DFT results

revPBE+D3 gives beta-LiGaO2 an isotropic shear modulus of 46.2 GPa, an effective isotropic Young modulus Y of 119 GPa, a Poisson's ratio (polycrystalline average) of 0.284, a second-order elastic constant C11 of 169 GPa, a second-order elastic constant C12 of 72.2 GPa and a second-order elastic constant C13 of 54.2 GPa.

optB88-vdW predicts that Cu2ZnSnS4 [I-4] has a cell parameter a of 5.468 Å and a cell length c of 10.926 Å. Experimentally, it has a = 5.434 Å (tetragonal).

DFT-PBE gives geikielite (MgTiO3) a cell parameter a of 5.096 Å and a cell length c of 14.036 Å. In the lab, it shows a = 5.054, c = 13.898 Å (ilmenite, ceramic, hexagonal setting, X-ray diffraction).

DFT-HSE06 predicts that Rb2AgVS4 [Fddd] (on the r2SCAN+rVV10 structure) has a calculated bandgap energy of 2.37 eV.

PBE0 predicts that 2H-GaS has a calculated bandgap energy of 3.60 eV. When it is measured, the band gap is 2.5 eV.

DFT-r2SCAN gives rocksalt EuTe a bulk elastic modulus of 37 GPa. Measurements on EuTe (Fm-3m) find a bulk modulus of 35.7 GPa (77.6 K).

HSE06+D3 gives Cr5Si3 [I4/mcm] an E_f of -0.12 eV/atom. When it is measured, the formation enthalpy is -270 kJ/mol.

r2SCAN with independent particles and r2SCAN's gap, at 589 nm predicts that Be3Al2Si6O18 beryl (single point on the r2SCAN geometry) has a refr. index of 1.58 and a birefringence magnitude of 0.00272. As measured, it has a refractive index of 1.59 (beryl, single crystal, at 589 nm, red gem) and a size of the birefringence of 0.003 (at 589 nm, optically negative, refractometer).

B3LYP predicts that spinel FeCr2S4 [Fd-3m] has an atomic volume of 18.8 Å3/atom. In the lab, it shows a volume of 17.83 Å³/atom (diffraction).

DD-r2SCANH gives layered LiCoO2 (at the r2SCAN+U geometry) a calculated bandgap energy of 4.42 eV.

r2SCAN0 predicts that NdB6 [Pm-3m] has a cell parameter a of 4.117 Å. When it is measured, a = 4.126 Å (260 K, X-ray diffraction).

r2SCANh predicts that CoBr2 [P-3m1] (structure optimized with r2SCAN+rVV10+U) has a calculated bandgap energy of 3.00 eV. Experimentally, CoBr2 (P-3m1) has a band gap of 3.0 eV (film, 1 layer, scanning tunnelling spectroscopy).

revPBE predicts that A15 Ti3Au has a magnetic moment per atom of 0.00 μB/atom.

RPBE gives TiCl4 [P21/c] (remark: it relaxed far from the starting structure) a cell parameter a of 11.711 Å, a b lattice parameter of 7.522 Å, a cell length c of 11.747 Å and a crystallographic angle β of 103.45 deg.

optB86b-vdW gives α-SnSe [Pnma] an E_f of -0.47 eV/atom. As measured, it has a formation enthalpy of -91 kJ/mol (298 K, thermochemical tables).

BEEF-vdW predicts that post-perovskite CaIrO3 has an isotropic shear modulus of 70.4 GPa, an effective isotropic Young modulus Y of 182 GPa, a Poisson's ratio (polycrystalline average) of 0.296, a second-order elastic constant C11 of 352 GPa, a second-order elastic constant C12 of 80.2 GPa and a second-order elastic constant C13 of 57.3 GPa.